First-principles data

We ran DFT-PBEsol on the (100) facet of perovskite calcium ruthenium trioxide (8.3 Å film) and found that its specific surface energy is 1.40 J m-2. Experiment gives Al2Cu (Al2Cu type, I4/mcm) a band gap of 0 eV (a metal, no gap). When Al₂Cu (space group #71) is calculated with PW91, the calculated band-gap energy is 0.00 eV. In the lab, Ru (P63/mmc) shows a product of resistivity and mean free path of 5.06 10⁻¹⁶ Ω m² (film, by Fuchs' model, Fuchs-Sondheimer fit of resistivity against thickness). When ruthenium (space group #63) is calculated with vdW-DF-cx, the near-Fermi-level density of states (DOS, window half-width ≈ 0.4 eV) is 0.810 states/eV per atom, the Drude plasma energy ħω_p averaged over directions is 8.959 eV and the direction-averaged ρλ is 4.541 10⁻¹⁶ Ω m². When CsAg2In2As3 (space group P-4m2) (under -0.75% of biaxial strain in the (001) plane) is calculated with DFT-PBEsol, the lattice parameter a is 4.381 Å and the lattice parameter c is 10.77 Å.